{"compound": "L12 Cu₃Au", "lab value": "volume 13.08 Å³/atom (diffraction)", "method": "PBE", "cell volume per atom [A^3/atom]": 13.5}
{"compound": "dolomite-type BaTi(BO3)2", "space_group": "R-3", "lab value": "volume 11.92 Å³/atom (diffraction)", "method": "r2SCAN", "cell volume per atom [A^3/atom]": 12.0}
{"compound": "BiRhO₃", "space_group": "Pnma", "method": "r2SCAN", "magnetic moment [μ_B/atom]": 0.00}
{"compound": "TaSCl₃", "space_group": "Pc", "method": "r2SCAN+rVV10", "magnetic moment [μ_B/atom]": 0.00}